DFT results

ordered WSe0.25S1.75 (space group Cm, no. 8), ε_biax = -2.4% in the (100) plane, all other strains zero | PBE+D3(BJ) | computed bandgap energy: 0.9 eV
NaBr (sodium bromide) (space group Pm-3m, no. 221) | PBE0 | computed bandgap energy: 4.8 eV; vs experimental value: NaBr (Fm-3m): band gap 7.1 eV
ZrVSe4 (zirconium vanadium selenide) (space group Pc, no. 7) | HSEsol | computed bandgap energy: 0.0 eV
ordered Hf0.125Ti0.875Si (space group Pmmm, no. 47), uniaxial strain ε = +1.6% along [010] | PBEsol | computed bandgap energy: 0.0 eV
ordered MnHf0.5Ti0.5O3 (space group R3, no. 146), (0001) plane strained biaxially by +1% | HSE06 | computed bandgap energy: 2.8 eV
Mg2ZnO3 (space group I4/mmm), -0.8% uniaxial strain along [100] | PBE0@PBE | computed bandgap energy: 5.1 eV
B1 ScN | r²SCAN | computed bandgap energy: 0.3 eV; vs experimental value: band gap 0.9 eV
w-BN, uniaxial strain ε = -1.6% along [11-20] | LDA | computed bandgap energy: 4.9 eV; vs experimental value: unstrained BN (phase not stated): band gap 6.0 eV (indirect)
BaGeCl4 (space group P4/nmm) | rev-vdW-DF2 | computed bandgap energy: 2.9 eV
ZrO2 (zirconium oxide) (space group Pbcn, no. 60) | PBE | computed bandgap energy: 4.2 eV; vs experimental value: ZrO2 (phase not stated): band gap 5.8 eV
ZrHf2GeO8 (space group C2/m, no. 12) | r2SCAN+rVV10 | computed bandgap energy: 2.4 eV
alpha-Si3N4 (space group P31c, no. 159), (11-20) plane strained biaxially by +3% | PBEsol | computed bandgap energy: 4.4 eV; vs experimental value: unstrained Si3N4 (P31c): optical gap 5.6 eV (powder, diffuse reflectance edge)